Calculated properties

crystal; symmetry; system; theory; average volume per atom [Å3/atom]; experimental value
PtSn₂Hf₂Se₁₀; P3m1; -; rev-vdW-DF2; 24.8; -
niobium pentoxide; I4/mmm; under 2 GPa; CHGNet 0.3.0 (machine-learned potential); 19.3; Nb2O5 (C2/c) at ambient pressure: volume 11.91 Å³/atom (diffraction)
trirutile zinc tantalate; -; -1.6% [110] uniaxial strain; DFT-PBE; 11.7; unstrained ZnTa2O6 (Pbcn): volume 11.32 Å³/atom (diffraction)
CrPtCa₃O₆; C2/c; -; PBE+U; 12.8; -
CrAg₅Si₂O₈; C2; -; PBE+U; 14.4; -
InAl₃N₄; Amm2; Ima2 atomic arrangement; SevenNet-l3i5+D3(BJ) (machine-learned potential); 11.6; -
Hg₆Se₅Te; R3; -; DFT (LDA); 29.0; -
GaY₂SbN₄; P3m1; under 3 GPa; SevenNet-0 (machine-learned potential); 15.7; -
Al₂Ga₃InAs₆; P3m1; biaxial ε∥ = +1%, (112̄0) plane; GFN1-xTB (tight binding); 23.7; -
Al₂CS; P3m1; biaxial ε∥ = -2.4%, (112̄0) plane; DFT-PBEsol; 14.9; -
RuCoNiSi6; P3m1; +1% uniaxial strain along [11-20]; PET-OMat-S (machine-learned potential); 13.8; -
WZrN; P4/nmm; -; PET-OMAD-S (machine-learned potential); 14.0; -
GaInTe₂; I222; biaxial ε∥ = +2%, (010) plane; DFT-PBEsol; 29.1; -
SnCdCu₂O₄; P3̄m1; -; DFT-PBEsol; 14.5; -
orthorhombic perovskite barium metaplumbate; -; relaxed from Imma; MACE-MPA-0 (machine-learned potential); 16.4; volume 15.44 Å³/atom (diffraction)
RuScLa₂O₆; P4/mmm; under 6 GPa; DFT-PBEsol; 12.2; -
NbV2In; Ama2; -; PET-OMat-S (machine-learned potential); 16.7; -
lanthanum niobate; P4̄m2; under 8 GPa; DFT-PBE; 12.2; LaNbO4 (C2/c) at ambient pressure: volume 13.95 Å³/atom (diffraction)
ZnKCO₃F; P6̄m2; -; DFT (LDA); 11.8; ZnKCO3F (P-6c2): volume 13.02 Å³/atom (293 K, diffraction)
Fe₄Sm₁₁Mg₉; Cmmm; -; DFT-PBE; 25.7; -
InLi₃; Fm3̄m; -; PW91; 18.4; -
Ga₆InAs₇; R3m; biaxial ε∥ = -1.6%, (112̄0) plane; DFT-PBEsol; 22.9; -
wurtzite magnesium telluride; -; biaxial ε∥ = +0.5%, (0001) plane; DFT-r2SCAN; 33.9; unstrained MgTe (P63mc): volume 32.42 Å³/atom (diffraction)
RuHfSr₂O₆; I4/m; -; SevenNet-l3i5 (machine-learned potential); 13.2; -
InCu₃; Pm3̄m; -; PBE+SOC; 14.4; -
ZnMg₂O₃; Immm; -; DFT-PBE; 9.8; -
SnInTe₂; P4/mmm; biaxial ε∥ = -1%, (001) plane; DFT-PBEsol; 29.9; -
Ti4C3N; R-3m; -2.25% biaxial strain in the (0001) plane; GFN1-xTB (tight binding); 9.4; -
HfTiO4; P2/c; -; DFT-PBE; 11.4; -
Ti₃NbC₄; Pmmm; biaxial ε∥ = +2.4%, (001) plane; PET-OMAD-S (machine-learned potential); 10.5; -
germanium dioxide; C2; -; PET-OMAD-S (machine-learned potential); 19.6; GeO2 (P42/mnm): volume 9.26 Å³/atom (diffraction)
cupric oxide; P4₂/mmc; -; RPBE+U; 11.5; CuO (C2/c): volume 9.85 Å³/atom (diffraction)